Calculations on a neutral Sb vacancy in Li2Ba2PSb in P-6m2 (24-atom cell) with HSE yield a theoretical largest Eg near the Fermi energy of 0.807 eV and a theoretical energy gap between occupied and unoccupied states of 0.000 eV.
With HSE, we obtain for a (100)-oriented film of ZrIn3 (about 11 Å thick, with Pb for the outermost In) a density of states within about 0.2 eV of the Fermi energy of 0.422 states/eV per atom.
Calculations on a (101)-oriented film of Mg5Zr4 (about 8 Å thick ({103} on the underlying tetragonal axes), with In for the outermost Mg) with GGA-PBEsol yield an electron work function of 3.95 eV.
Calculations on Cu replacing Ge in tetragonal La4GeAs2 in #122 (1 in 4) with GGA-PBEsol yield a density of states within about 0.4 eV of the Fermi energy of 0.825 states/eV per atom.
With r²SCAN, we obtain for a neutral Mn vacancy in NaMnO4 in P21/c (24-atom cell, from the pure elements) an E_form of 6.55 eV.
With MS1, we obtain for tetragonal europium dicarbide (EuC2) in #139 a density of states within about 0.4 eV of the Fermi energy of 1.754 states/eV per atom, a spin polarization near EF of 93.32 % and a highest spin magnetic moment among all atomic sites of 6.399 μB.
In experiments on Ni3Fe (Pm-3m), the ordered moment is 2.75 μB (for Fe, neutron diffraction). Calculations on L12 Ni3Fe in Pm-3m with r2SCAN-L yield a density of states within about 0.4 eV of the Fermi energy of 0.782 states/eV per atom, a spin polarization near EF of -62.83 % and a highest spin magnetic moment among all atomic sites of 2.925 μB.
With r2SCAN+rVV10, we obtain for a neutral O vacancy (site 1 of 3) in monoclinic nickel diselenite (NiSe2O5) in #15 (32-atom cell) a total spin moment per cell of 0.000 μB and a highest spin magnetic moment among all atomic sites of 1.694 μB.
Calculations on Bi2SeSCl2 in Pmc21 with PET-OMat-S+D3(BJ) (machine-learned potential) yield a mean atomic volume of 26.8 Å^3/atom.
Calculations on Ti substituting for Lu in LiLuC2O6 in R-3 (1 in 4) with HSE12 yield a theoretical energy gap between occupied and unoccupied states of 4.069 eV, a total spin moment per cell of 1 μB and a highest spin magnetic moment among all atomic sites of 0.911 μB.
With GGA-PBEsol, we obtain for tetragonal Fe4PdPtB4 in #83 an incompressibility of 257 GPa.
With HSE, we obtain for a neutral In vacancy (site 3 of 8) in In8P3As2Sb3 in Cm (48-atom cell, from the pure elements) (remark: doubtful: it includes the strain energy of another functional's geometry) an E_form of 4.27 eV.